ordered PbS0.4Se0.4Te0.2 [#119]; PBE0 (remark: doubtful: the cell's symmetry or starting geometry may have kept it from a lower structure); theoretical electronic band gap 1.51 eV
MgLa2S4 [Fd-3m], at 3 GPa; WC; theoretical electronic band gap 1.46 eV
CaZnCl4 [P2/m]; rVV10; theoretical electronic band gap 3.36 eV
iridium ditelluride (IrTe2) [#12], +2% biaxial strain in the (001) plane; DFT-r2SCAN; theoretical electronic band gap 0.00 eV [expt.: unstrained IrTe2 (C2/m): band gap 0 eV (a metal, no gap)]